Simulation summary

When SrCO3 in R3m (-1.5% uniaxial strain along [0001]) is calculated with DFT (PBEsol), the lowest zone-center optical phonon frequency (negative if imaginary) is 131.3 cm^-1.

We ran DFT (PBEsol) on AgBr2Cl4Fr2Sb in I4/mmm and found that its harmonic mean of the directional hole effective masses is 0.316 m_0, its Voigt–Reuss–Hill shear modulus is 10.46 GPa, its VRH Young's modulus is 28.02 GPa, its C11 is 44.99 GPa and its C12 is 21.10 GPa.

As measured, LaN2OTa (alloy, C2/m) has a static permittivity of 200. We ran DFT (PBEsol) on LaN2OTa in Pmc2_1 and found that its ε(0) is 89.6.

When InPt5 in P-62m (under biaxial strain of +1.6% in the (0001) plane) is calculated with hybrid DFT (HSE06), the calculated energy band gap is 0.00 eV.

We ran HSE06+D3 on At2Zn in P-3m1 and found that its unit cell dimension a is 4.163 angstrom, its lattice constant c is 7.084 angstrom, its theoretical density is 7.579 g/cc, its average distance from each atom to its closest neighbor is 2.934 angstrom and its average distance from Zn to its 6 nearest neighbors is 2.934 angstrom.

When W5Ag in Cmmm is calculated with DFT (r2SCAN), the unit cell dimension a is 4.553 angstrom, the b is 9.329 angstrom, the lattice constant c is 4.571 angstrom, the theoretical density is 17.57 g/cc and the average distance from each atom to its closest neighbor is 2.721 angstrom.

We ran GFN1-xTB (tight binding) on CTiV in P-3m1 ((2,2) superlattice) and found that its Voigt–Reuss–Hill shear modulus is 77.77 GPa, its VRH Young's modulus is 201.0 GPa, its C11 is 291.4 GPa, its C12 is 105.9 GPa, its C13 is 99.57 GPa and its C33 is 263.1 GPa.

When Au2Na4PSb in Amm2 is calculated with hybrid DFT (HSE06), the lowest zone-center optical phonon frequency (negative if imaginary) is 41.57 cm^-1.

When BAl3PSb3 in R3m is calculated with PET-MAD-S 1.6 (machine-learned potential), the bulk modulus B0 is 59 GPa.

When MgCo2P2 in I4/mmm is calculated with DFT (PBEsol) (remark: without LO-TO splitting), the top zone-centre optical mode is 525 cm^-1.

When Ge2MoSi2Ta in Amm2 is calculated with TM, the ΔEf is -0.46 eV atom⁻¹.

When In3P2Sb in Imm2 is calculated with hybrid DFT (HSE06) (remark: doubtful: it includes the strain energy of another functional's geometry), the ΔEf is -0.27 eV atom⁻¹.

When CoRuScZr in F-43m (constrained to the ScZrRuIr lattice) is calculated with DFT (PBEsol) (remark: without LO-TO splitting), the top zone-centre optical mode is 241 cm^-1.

When CaMg2NP in P4/mmm is calculated with DFT (PBEsol), the mean atomic volume is 16.3 Å³ per atom.

We ran DFT-LDA on AlGa in Cm (remark: doubtful: the cell and its end members may not have kept one structure) and found that its mixing energy relative to Ga and Al in the R-3m structure is -24.63 meV/atom.

When ScPdP in F-43m is calculated with MS2, the mean atomic volume is 17.8 Å³ per atom.

When Bi3InS6 in R3m (under biaxial strain of +4.5% in the (0001) plane) is calculated with HSE06+D3(BJ), the calculated energy band gap is 0.95 eV.

We ran DFT (r2SCAN) on CoMo2Rh in Pmmm (+3.6% uniaxial deformation along [001]) and found that its DOS near EF (about ±0.2 eV) is 0.598 states/eV per atom, its average electron speed at the Fermi level is 4.662 10⁵ m/s and its uniaxial stress (+ tensile, − compressive) is 13.32 GPa.

We ran TPSS on CaLaAg2 in Fm-3m and found that its DOS near EF (about ±0.2 eV) is 0.771 states/eV per atom and its average electron speed at the Fermi level is 4.346 10⁵ m/s.

We ran vdW-DF-cx on PdSe8SrV2 in P-3 (remark: doubtful: the gap is so narrow that the bands may be inverted) and found that its electron effective mass is 0.50 m_0.

We ran optB88-vdW on AsBiO6Sc2 in R3m and found that its electron effective mass is 0.70 m_0.

We ran rev-vdW-DF2 on monoclinic InSe in C2/m and found that its E − E(R3m) is 9.75 meV/atom.

We ran WC on AlCdIr2 in P4/mmm and found that its DOS near EF (about ±0.2 eV) is 0.353 states/eV per atom and its average electron speed at the Fermi level is 6.842 10⁵ m/s.

When Si2N2O in Cmc21 (-1% uniaxial strain along [001]) is calculated with PBEsol+D3, the calculated direct band gap is 5.276 eV.